Computed values

At the LAK level, TiSi₂O₆ (C2) ([010] axis strained by +2%, remaining dimensions unchanged) (remark: doubtful) shows an electron effective mass of 6.55 m_0.
At the DFT-LDA level, 27R-silicon carbide (R3m) (under uniaxial strain of +2% in the [11̄00] direction) shows a directionally averaged hole effective mass (harmonic mean) of 0.592 m_0. As measured, unstrained SiC (phase not stated) has a hole mass of 1 m_e (mean value).
According to vdW-DF-cx, D03 Fe3Ga (Fm-3m) (no spin) (remark: doubtful: it includes the strain energy of another functional's geometry) has an E − EFM (reference started ferromagnetic) of 323.9 meV per Fe atom.
According to SevenNet-0 (machine-learned potential), HfSi₅C₄Ge₂ (P3m1) has an enthalpy of formation of 0.1 eV/atom.
At the mBJ level, YPb2NbO6 (P4/mmm) (on the lattice of ScPb2NbO6) (remark: doubtful) shows an electron effective mass of 0.56 m_0.
At the r²SCAN+SOC level, BiInS₂ (P6̄m2) (pressure: 3 GPa) shows an average electron speed at the Fermi level of 4.002 10⁵ m/s.
At the DFT (PBEsol) level, wurtzite GaN (P63mc) (+3.6% biaxial strain in the (11-20) plane, other dimensions held) (remark: doubtful) shows a mean electronic dielectric constant ε∞ of 6.436 and a n_avg (long-wavelength limit, mean over directions) of 2.537. Measurements on unstrained GaN (hexagonal, P63mc) find an electronic permittivity of 5.35 (298 K). Measurements on unstrained GaN (wurtzite, P63mc) find a refractive index of 2.3 (at 1550 nm).
At the GFN1-xTB (tight binding) level, MoTiSe₄ (P6̄m2) (+1.5% shear deformation between [0001] and [112̄0]) (remark: doubtful: it relaxed to a cell whose proportions differ from the given one's by over 8%) shows a density of states within about 0.2 eV of the Fermi energy of 0.322 states/eV per atom, a strain energy Es of -0.041 meV atom⁻¹ and a stress in shear of -0.053 GPa.
According to LDA (VWN), hexagonal lanthana (-3% biaxial strain parallel to (0001), zero out-of-plane strain) has a computed VBM–CBM gap of 3.6 eV. In the lab, unstrained La2O3 (P-3m1) shows a band gap of 5.4 eV (single crystal, optical absorption edge).
At the r2SCAN meta-GGA level, Hf6C5N (C2/m) shows a density of states within about 0.4 eV of the Fermi energy of 0.133 states/eV per atom.
According to DFT-LDA, MgNaAs (P4/nmm) (pressure: 0.5 GPa) has a computed VBM–CBM gap of 0.9 eV.
According to MACE-MPA-0+D3(BJ) (machine-learned potential), Au₂RbCsO₄ (Amm2) (remark: doubtful: it relaxed to a cell whose proportions differ from the given one's by over 8%) has a B0 of 36 GPa.